{"formula": "LaCuTeS", "sg": "P21/c", "case": "(102) surface", "xc": "r²SCAN+rVV10", "γ_surf [J/m^2]": 0.7}
{"formula": "Th5AsS4", "sg": "Immm, orthorhombic", "xc": "GGA-PBEsol", "rigidity modulus [GPa]": 41, "Young's modulus of elasticity [GPa]": 112}
{"formula": "Pt3Ge2", "sg": "Pnma, orthorhombic", "case": "interstitial cobalt", "xc": "r²SCAN", "binding energy of a single interstitial Co atom [eV]": -0.84, "relaxation volume of one Co interstitial [Å^3]": 13.9, "change in total cell magnetisation on addition of one cobalt atom [Bohr magnetons]": 1.61}
{"formula": "AlFe3Sc2", "sg": "P63/mmc, hexagonal", "xc": "r²SCAN", "rigidity modulus [GPa]": 67, "Young's modulus of elasticity [GPa]": 166}
{"formula": "Mo5C2", "sg": "C2/c, monoclinic", "case": "dilute Os impurity", "xc": "r²SCAN", "Os solution enthalpy [eV]": 0.24, "heat of solution of osmium at its solubility limit [eV]": 0.30, "change in crystal volume on incorporating a single osmium impurity [Å^3]": -1.7}
{"formula": "Zn3MgSe4", "sg": "Pmn21, orthorhombic", "xc": "r²SCAN+rVV10", "formation enthalpy [eV per atom]": -1.0}
{"formula": "In4Cu3AgTe8", "sg": "P1, triclinic", "case": "interstitial sodium", "xc": "the study of a defect (r²SCAN+rVV10, against HSE06's band edges)", "E_f(defect) at E_F = (E_V + E_C)/2 for the most favorable chemical potentials [eV]": 0.97, "energy to form the interstitial from its elemental reservoir at a mid-gap Fermi level [eV]": -0.65}
{"formula": "IrSr3", "sg": "Cmcm, orthorhombic", "xc": "r²SCAN+rVV10", "formation enthalpy [eV per atom]": -0.1}
{"formula": "cadmium hexafluorozirconate (0001)", "sg": "R-3, rhombohedral", "xc": "r²SCAN+rVV10", "remark": "may be polar", "γ_surf [J/m^2]": 2.4}
{"formula": "fcc yttrium", "sg": "Fm-3m, cubic", "case": "spin polarization neglected", "xc": "r²SCAN+rVV10", "crystal density [g/cm^3]": 4.51, "cohesive energy [eV per atom]": 4.26, "density of states at the Fermi energy [per eV per atom]": 1.599, "experiment": "Y (P63/mmc): density = 4.457 g/cm³, cohesive energy = 4.37 eV per atom (0 K)"}
{"formula": "ZnCdSi2As4", "sg": "I-4, tetragonal", "case": "aluminum atom occupying a silicon lattice site", "xc": "a hydrogen-like model (on r²SCAN's band mass)", "remark": "a hydrogen-like estimate", "acceptor ionization energy [eV]": 0.03, "distance of the deepest charge transition level from the closer band edge [eV]": 0.03}
{"formula": "TaHfN", "sg": "P-3m1, trigonal", "xc": "r²SCAN", "mean atomic volume [A^3/atom]": 14}
{"formula": "Ni5LaGe3", "sg": "Cmcm, orthorhombic", "xc": "GGA-PBEsol", "K_0 [GPa]": 150}
{"formula": "Co5Fe4Ge (010)", "sg": "C2/m, monoclinic", "xc": "r²SCAN", "vacuum work function [eV]": 4.8}
{"formula": "LuAl31Sb16P16", "sg": "C2", "case": "(30-1) surface", "xc": "r²SCAN", "γ_surf [J/m^2]": 0.8}
{"formula": "CuHfSiAs", "sg": "P4/nmm, tetragonal", "xc": "r²SCAN+rVV10", "K_0 [GPa]": 141}
{"formula": "Sn3Mg", "sg": "Pm-3m, cubic", "xc": "r²SCAN+rVV10", "calculated band gap E_g [eV]": 0.0}
{"formula": "Nb2Li6O7", "sg": "P-1, triclinic", "xc": "r²SCAN", "rigidity modulus [GPa]": 67, "Young's modulus of elasticity [GPa]": 165}
{"formula": "K4IrO5", "sg": "I4", "xc": "r²SCAN", "formation enthalpy [eV per atom]": -1.3}
{"formula": "BiSrS2F", "sg": "P4/nmm, tetragonal", "xc": "HSE", "calculated band gap E_g [eV]": 1.2, "experiment": "band gap = 1.07 eV (tetragonal layered, powder, optical absorption)"}
{"formula": "Ruddlesden-Popper Ba2SnO4", "sg": "I4/mmm", "xc": "HSE", "net spin moment [μ_B/atom]": 0.0}
{"formula": "Zn6V (331)", "sg": "Fm-3m, cubic", "xc": "r²SCAN+rVV10", "γ_surf [J/m^2]": 1.4}
{"formula": "AgMg11Ba", "sg": "C2/m, monoclinic", "xc": "r²SCAN", "K_0 [GPa]": 37}
{"formula": "SnMg2GeP4", "sg": "I-4, tetragonal", "case": "vanadium atom occupying a germanium lattice site", "xc": "r²SCAN, against HSE06's band edges", "position of the defect's donor level below E_CBM [eV]": 1.73, "acceptor ionization energy [eV]": 1.16, "distance of the deepest charge transition level from the closer band edge [eV]": 1.11, "defect emission peak energy [eV]": 1.01, "defect capture barrier E_b (classical) [eV]": 1.64}
{"formula": "layered perovskite MgK2F4", "xc": "r²SCAN", "formation enthalpy [eV per atom]": -3.4}
{"formula": "Sn3S4", "sg": "C2/m", "case": "interstitial Na", "xc": "a hydrogen-like model (on r²SCAN+rVV10's band mass)", "remark": "a hydrogen-like estimate", "position of the defect's donor level below E_CBM [eV]": 0.00, "distance of the deepest charge transition level from the closer band edge [eV]": 0.00}
{"formula": "NiGe(BO3)2", "sg": "R-3", "case": "face: (0 0 1)", "xc": "r²SCAN+U", "overpotential for water oxidation to O₂ [V]": 0.99, "reaction Gibbs energy ΔG of the OH-to-O step [eV]": 2.22, "ΔG_OH* [eV]": 1.48}
{"formula": "ZrHf3O", "sg": "R-3, rhombohedral", "xc": "r²SCAN", "net spin moment [μ_B/atom]": 0.0}
{"formula": "Ta3Sc2Ge4", "sg": "P21/c, monoclinic", "xc": "r²SCAN", "net spin moment [μ_B/atom]": 0.0}
{"formula": "Sc3Si2", "sg": "P4/mbm", "xc": "r²SCAN", "rigidity modulus [GPa]": 68, "Young's modulus of elasticity [GPa]": 165}
{"formula": "MgZr3O", "sg": "Cmcm", "xc": "r²SCAN", "rigidity modulus [GPa]": 68, "Young's modulus of elasticity [GPa]": 168}
{"formula": "spinel magnesium scandium selenide", "sg": "Fd-3m, cubic", "xc": "r²SCAN+rVV10", "rigidity modulus [GPa]": 23, "Young's modulus of elasticity [GPa]": 61}